compound  symmetry  case  functional  remark  result  experiment
Mo₃NiB₃  Cmcm, orthorhombic  -  DFT-PBE  -  largest on-site spin moment 0.000 μ_B  -
Tl₂BiSbS₄  C2/m, monoclinic  -  DFT-PBEsol  -  average volume per atom 25.5 Å3/atom  -
ordered Hf₀.₅Zr₀.₅O₂  I4₁/a, tetragonal  -  DFT-PBE  -  energy per atom referenced to the R-3m structure -36.30 meV/atom  -
HfTa₂NbC₄  P2/m, monoclinic  -  DFT-r2SCAN  -  electronic density of states near the Fermi level (within about 0.2 eV) 0.303 states/eV per atom  -
β′-TiNi₂Al  -  -  DFT-r2SCAN  -  calculated VBM–CBM gap 0.00 eV  band gap 0 eV (Heusler, a metal, no gap)
YNbCoAu  Amm2, orthorhombic  uniaxial strain ∥ [001]: +1.5%  DFT-r2SCAN  -  average volume per atom 18.9 Å3/atom  -
ZrPtS₄  P2/m, monoclinic  +2.4% strain along [010], no Poisson relaxation  HSE06@PBE  doubtful: the step to a band edge, which was taken from another method's bands, may not hold here  calculated minimum direct band gap 1.738 eV  -
AgInBi2  Immm  +2% biaxial strain in the (001) plane, other dimensions held  DFT-PBE  -  electronic density of states near the Fermi level (within about 0.2 eV) 0.520 states/eV per atom; Fermi-surface average of vF 8.118 10⁵ m/s; average of the two in-plane principal stresses (tension taken as positive) 1.900 GPa  -
HfW₂N₃  P-3m1, trigonal  -  DFT-PBEsol  -  electronic density of states near the Fermi level (within about 0.2 eV) 0.404 states/eV per atom  -
vanadium disulfide (VS₂)  -  isolated sheet, at the lattice parameters of WS₂  DFT-PBEsol  -  electronic density of states near the Fermi level (within about 0.2 eV) 0.531 states/eV per atom; spin polarization P close to the Fermi level -14.89 %; largest on-site spin moment 0.706 μ_B  -
copper (Cu)  -  -  GFN1-xTB (tight binding)  -  average volume per atom 14.0 Å3/atom  volume 11.49 Å³/atom (180 K, diffraction)
Zr₂SiN₄  Fd-3m, cubic  -  DFT-r2SCAN  -  average volume per atom 11.8 Å3/atom  -
Ta₃CN₂  C2/m, monoclinic  uniaxial strain ∥ [100]: -1%  DFT-r2SCAN  -  maximum first-shell Ta–neighbour separation r_max 2.357 Å; average transverse strain 0.293 %  -
In₂BAsSb₂  P3m1, trigonal  -  PET-OMat-S (machine-learned potential)  -  frequency of the lowest Γ-point optical mode (negative values denote imaginary frequencies) 29.93 cm-1  -
YAl₃O₆  R3, rhombohedral  uniaxial strain ∥ [0001]: -2.4%  DFT (LDA)  -  frequency of the lowest Γ-point optical mode (negative values denote imaginary frequencies) 162.7 cm-1  -
BiGaO₃  C2/m, monoclinic  uniaxial strain ∥ [001]: +1.6%  DFT-PBE  -  maximum first-shell O–neighbour separation r_max 2.126 Å; average transverse strain -0.432 %  -
Ni₃Pd  Fm-3m, cubic  -  revPBE  -  electronic density of states near the Fermi level (within about 0.2 eV) 1.560 states/eV per atom; Fermi-surface average of vF 2.413 10⁵ m/s; spin polarization P close to the Fermi level -71.11 %; largest on-site spin moment 0.689 μ_B  -
Au₄In₃Sn  Pmm2, orthorhombic  -3% isotropic strain within the (010) plane  DFT-PBE  -  average volume per atom 21.8 Å3/atom  -
Ag₂SeBr₆  Fm-3m, cubic  -  DFT-PBE  -  frequency of the lowest Γ-point optical mode (negative values denote imaginary frequencies) -79.54 cm-1; optical anisotropy Δn (ne − no) 0.000  -
VFeCoGe  F-43m, cubic  -2.25% strain along [111], no Poisson relaxation  PET-OMat-S (machine-learned potential)  -  elastic strain energy 6.924 meV/atom; uniaxial stress (tension positive) -8.560 GPa  -
BiTaF₈  Cmmm, orthorhombic  -  DFT-PBE  -  electron effective mass 1.08 m₀  -
InGaSb2  P3m1  -2% biaxial strain in the (0001) plane  PBE+D3  -  elastic strain energy 8.108 meV/atom; average of the two in-plane principal stresses (tension taken as positive) -2.072 GPa  -
NbMo  Cmmm, orthorhombic  -  DFT-PBEsol  -  electronic density of states near the Fermi level (within about 0.2 eV) 0.605 states/eV per atom; Fermi-surface average of vF 7.916 10⁵ m/s  -
ABW-type CsAlSiO₄  -  -  DFT-HSE06  -  calculated minimum direct band gap 6.448 eV  -